Li<sub>3</sub>MgGa<sub>4</sub> (P-4m2) by r2SCAN meta-GGA => cell volume per atom 16.1 A^3/atom
YLu<sub>5</sub>Ru<sub>4</sub>Ni<sub>2</sub> (I4/mmm), at a pressure of 1.5 GPa by HSE06 hybrid DFT => cell volume per atom 18.2 A^3/atom
LaPtGaN (P4/nmm), uniaxially strained by +1.2% along [100] by r2SCAN meta-GGA => cell volume per atom 17.7 A^3/atom
Ba<sub>2</sub>UCrO<sub>6</sub> (P4/mmm), P4/mmm-ordered, unlike-pair fraction 33% by DFT (PBEsol) => cell volume per atom 14.4 A^3/atom
MnFePb<sub>2</sub> (P4/mmm) by DFT (PBEsol) => cell volume per atom 19.4 A^3/atom
tetragonal CHN, at a pressure of 2 GPa by DFT-LDA => cell volume per atom 9.4 A^3/atom
RbErS<sub>2</sub> (R-3m), at a pressure of 6 GPa by DFT (PBEsol) => cell volume per atom 23.5 A^3/atom [experimental value: RbErS2 (R-3m) at ambient pressure: volume = 26.67 Å³/atom (293 K, diffraction)]
CoIrSi (P6<sub>3</sub>/mmc) by SevenNet-l3i5 (machine-learned potential) => cell volume per atom 12.4 A^3/atom
KSnP (P6<sub>3</sub>mc) by r2SCAN meta-GGA => cell volume per atom 29.6 A^3/atom
Ga<sub>4</sub>AlAs<sub>3</sub>Sb<sub>2</sub> (Imm2) by MACE-MPA-0 (machine-learned potential) => cell volume per atom 25.9 A^3/atom
TaRh<sub>3</sub> (P6<sub>3</sub>/mmc) by r2SCAN meta-GGA => cell volume per atom 14.4 A^3/atom [experimental value: TaRh3 (Pm-3m): volume = 14.38 Å³/atom (diffraction)]
PbTiO<sub>3</sub> (Amm2) by r2SCAN meta-GGA => cell volume per atom 12.6 A^3/atom [experimental value: PbTiO3 (P4mm): volume = 12.68 Å³/atom (298 K, diffraction)]
Y<sub>2</sub>GeO<sub>5</sub> (C2/c) by SevenNet-0 (machine-learned potential) => cell volume per atom 14.7 A^3/atom [experimental value: volume = 14.09 Å³/atom (300 K, diffraction)]
Ru<sub>2</sub>PtNiAl<sub>4</sub> (P4mm) by HSE06 hybrid DFT => cell volume per atom 13.1 A^3/atom
ZnInAsSe (R3m), (0001) in-plane biaxial strain of +1.5% by WC => cell volume per atom 25.9 A^3/atom
CsAgO (I4/mmm) by r2SCAN meta-GGA => cell volume per atom 27.2 A^3/atom [experimental value: volume = 26.96 Å³/atom (diffraction)]